Within PBE, a neutral germanium monovacancy in SiGe (Pmma) (32-atom cell) is found to have an average outward displacement of the defect's nearest neighbors of -0.289 Å and a max. displacement of host atoms of 0.441 Å.

CdPbSSe(11-20) surface (R3m) (6.1 Å film) was studied in PBE, where its valence band maximum below the vacuum level equals 5.07 eV.

A neutral chlorine monovacancy in potassium chloroplatinite (P4/mmm) (28-atom cell) was studied in r2SCAN, where its average outward displacement of the defect's nearest neighbors equals 0.005 Å and its max. displacement of host atoms equals 0.157 Å.

RuIrNiCu(110) surface (Pmm2) (4.4 Å film) was studied in PBE, where its electron work function equals 5.00 eV.

Within PBE, Co2Cu (I4/mmm) is found to have a formation energy per atom of 0.11 eV/atom.

Ru2GeSi(100) surface (P2_1) (9.5 Å film) was studied in PBE, where its electron work function equals 4.57 eV.

The (10-10) surface of anti-CdI2-type Ti2O (P-3m1) (7.7 Å film) was studied in PBE, where its electron work function equals 3.60 eV.

The (11-20) surface of HgZnSeTe (R3m) (6.4 Å film) was studied in LDA, where its E_surf equals 0.27 J/m².

A neutral tellurium monovacancy in magnesium telluride (Fm-3m) (54-atom cell, Te-rich) was studied in PBE+D3 (remark: doubtful: it includes the strain energy of another functional's geometry), where its formation energy equals 2.22 eV.

triniobium octabromide (R-3m) was studied in HSE06, where its theoretical band-gap energy equals 0.17 eV. Experiment gives Nb3Br8 (R-3m) an optical gap of 0.37 eV (layer-dimerized low-temperature phase, single crystal, FTIR transmission spectroscopy).

The (100) face of lautite (CuAsS) (17.1 Å film) was studied in PBE (remark: doubtful: the gap is so narrow that the bands may be crossed or inverted), where its theoretical band-gap energy equals 0.09 eV.

Iron substituting for chromium in a sheet of GeCrTe3 (1 in 6) was studied in PBE, where its a equals 6.878 Å, its distance between the outermost atomic planes equals 3.452 Å, its average bond length at the dopant site (6 nearest neighbors) equals 2.671 Å and its relative change in area per atom equals -0.642 %.

Nitrogen substituting for oxygen (next to 2 Ru and 1 Ti) in TiRuO4 (Cmmm) (12.5% N) was studied in PBE, where its DOS within ~0.4 eV of EF equals 0.304 states/eV per atom.

SnSi2 (Cm) was studied in PBE+D3(BJ), where its formation energy per atom equals 0.15 eV/atom.

A neutral zinc monovacancy (site 6 of 6) in Zn2SSe (P3m1) (36-atom cell) was studied in PBE, where its average outward displacement of the defect's nearest neighbors equals -0.159 Å and its max. displacement of host atoms equals 0.159 Å.

V2MnGaO6 (R3) was studied in LDA, where its theoretical band-gap energy equals 0.00 eV.